First-principles data

We ran PBEsol on Cd₃SSeTe [Imm2] and found that its computed minimum direct band gap is 0.444 eV. When the silver mercury gallium sulfide AgHg₂GaS₄ [I4̄2m] (+2% equibiaxial strain in (001)) is calculated with r2SCAN, the average volume per atom is 24 A^3/atom. When Pb₄SSeTe₂ [Pmm2] is calculated with PBEsol (remark: without LO-TO splitting), the highest phonon wavenumber at q = 0 (without LO–TO splitting) is 165 cm-1. We ran PET-OMAD-S+D3(BJ) (machine-learned potential) on Al₃InPSb₃ [R3m] (-3% axial strain along [112̄0] at fixed cross-section) (remark: without LO-TO splitting) and found that its highest phonon wavenumber at q = 0 (without LO–TO splitting) is 437 cm-1. When Pb₅S₂Se₂Te [R3m] (uniaxial strain ε = -2% along [0001]) is calculated with HSE06 (remark: without LO-TO splitting), the highest phonon wavenumber at q = 0 (without LO–TO splitting) is 223 cm-1. When ZrNiCuAl intermetallic [F4̄3m] (+0.75% equibiaxial strain in (001)) is calculated with HSE06, the average volume per atom is 15 A^3/atom. We ran HSE06 on the cesium palladium telluride Cs₂PdTe₂ [Immm] and found that its E_form is -1.0 eV atom⁻¹. We ran rMS-RPBEl on Ti₅MoCo₄ intermetallic [P4/mmm] (+1.5% equibiaxial strain in (110)) and found that its density of states within about 0.2 eV of the Fermi energy is 1.044 states/eV per atom. We ran AM05 on β-CuCNS [P6₃mc] and found that its average high-frequency dielectric constant is 4.778, its orientationally averaged refractive index in the long-wavelength limit is 2.186 and its birefringence Δn (n_e − n_o) is 0.558. We ran OFR2 on MgAuPtAl intermetallic [F4̄3m] (with the lattice vectors of MgRhPtAl) and found that its density of states within about 0.2 eV of the Fermi energy is 0.262 states/eV per atom and its mean carrier speed at the Fermi energy is 12.01 10⁵ m/s. We ran HSE06 on Mg₂NiAg intermetallic [P4/mmm] and found that its density of states within about 0.2 eV of the Fermi energy is 0.362 states/eV per atom and its mean carrier speed at the Fermi energy is 7.926 10⁵ m/s. When indium monoxide [I4/mmm] is calculated with PBEsol on HSE06 bands+SOC, the directionally averaged electron mobility at 300 K is 719.1 cm2/V·s, the ab-plane electron mobility μ_e at T = 300 K is 488.8 cm2/V·s, the electron mobility along the c axis at 300 K is 1180 cm2/V·s, the μ_n (∥ strain plane, avg., 300 K) is 488.8 cm2/V·s, the μ_e,⊥(300 K) along the strain-plane normal is 1180 cm2/V·s and the orientation-averaged mobility of holes at 300 K is 83.67 cm2/V·s. We ran PET-OMat-S (machine-learned potential) on the barium strontium ruthenium oxide Ba₂SrRuO₆ [I4/m] (-1.5% (001) biaxial strain, out-of-plane dimension fixed) (remark: not the ground state) and found that its minimum optical phonon frequency ω_min at the Γ point (imaginary modes negative) is 56.77 cm-1. We ran BLYP on K₅H₄Cl [Immm] and found that its average high-frequency dielectric constant is 2.544 and its orientationally averaged refractive index in the long-wavelength limit is 1.595. When KBaBi intermetallic [F4̄3m] is calculated with PBEsol, the Poisson's ratio (Hill) is 0.299, the longitudinal sound velocity v_l (polycrystalline) is 2.602 km/s, the shear sound speed (polycrystalline) is 1.392 km/s and the elastic Debye temperature θ_D is 128.3 K. We ran PET-OMat-S (machine-learned potential) on the barium calcium zinc telluride BaCaZnTe₃ [Cmcm] (remark: without LO-TO splitting) and found that its highest phonon wavenumber at q = 0 (without LO–TO splitting) is 191 cm-1. We ran LDA on the titanium tin oxide TiSnO₄ [I4̄m2] ((1+1) SL) and found that its computed band gap E_g is 2.4 eV. When ZnAg₂SiS₃Se [Cm] (with the lattice vectors of Ag₂CdSiS₃Se) is calculated with DSH, the computed minimum direct band gap is 2.094 eV. We ran r2SCAN on fluorite-type nickel disilicide (+2.25% equibiaxial strain in (110)) and found that its average volume per atom is 13 A^3/atom. In experiments on unstrained NiSi2 (Fm-3m), the volume is 13.17 Å³/atom (diffraction). When ScPbO₂F [P2₁/m] is calculated with PBEsol, the E_form is -2.7 eV atom⁻¹. We ran PET-OMAD-S (machine-learned potential) on Sc₃BSn [Pm3̄m] and found that its average volume per atom is 19 A^3/atom. Experiment gives it a volume of 19.10 Å³/atom (diffraction). We ran HISS on TiCu₅ intermetallic [Cmmm] and found that its average volume per atom is 13 A^3/atom. We ran r2SCAN on Ca₃SiO [Imma] (+2% (001) biaxial strain, out-of-plane dimension fixed) and found that its strain-induced change in total energy is 8.046 meV atom⁻¹ and its average in-plane stress (tensile positive) is 2.966 GPa. We ran PBEsol on ZnCd₃Se₃Te [Pm] (-0.8% equibiaxial strain in (010)) and found that its average volume per atom is 28 A^3/atom. When the scandium tungsten fluoride ScWF₆ [Fm3̄m] is calculated with HSE06, the computed band gap E_g is 0.0 eV. We ran HSE06 on the tin zinc sulfide SnZnS₂ [P6₃mc] and found that its computed band gap E_g is 1.0 eV. When Ti₂Rh intermetallic [I4/mmm] (-3.6% equibiaxial strain in (001)) is calculated with AM05, the minimum optical phonon frequency ω_min at the Γ point (imaginary modes negative) is 188.6 cm-1. When SrMgAu₂ intermetallic [P4/mmm] (with the lattice vectors of CaMgAu₂) is calculated with HSE06 (remark: doubtful), the mean carrier speed at the Fermi energy is 8.251 10⁵ m/s. We ran MACE-MPA-0 (machine-learned potential) on RhNiCuAl₃ intermetallic [Amm2] (remark: without LO-TO splitting) and found that its highest phonon wavenumber at q = 0 (without LO–TO splitting) is 352 cm-1. We ran r2SCAN on the strontium yttrium sulfide Sr₂YS₃ [P3̄m1] (with the lattice vectors of Ca₂YS₃) and found that its density of states within about 0.2 eV of the Fermi energy is 0.210 states/eV per atom, its polarization-averaged intraband plasma energy is 3.547 eV, its unscreened plasma energy in the basal plane is 4.157 eV, its unscreened plasma frequency along c is 1.789 eV, its (ρλ)_avg over directions is 28.31 10⁻¹⁶ Ω m² and its resistivity–mean free path product in the basal plane is 20.71 10⁻¹⁶ Ω m². When LuSc3C2Cl4 [Pm] is calculated with MS-PBEl, the hole effective mass (harmonic mean over directions) is 0.991 mₑ. We ran HSE06 on the strontium zinc gallium silicide SrZn₂GaSi [I4mm] (uniaxial strain ε = +2.4% along [100]) and found that its density of states within about 0.2 eV of the Fermi energy is 0.209 states/eV per atom, its strain-induced change in total energy is 3.963 meV atom⁻¹ and its uniaxial stress σ (positive in tension) is 2.571 GPa.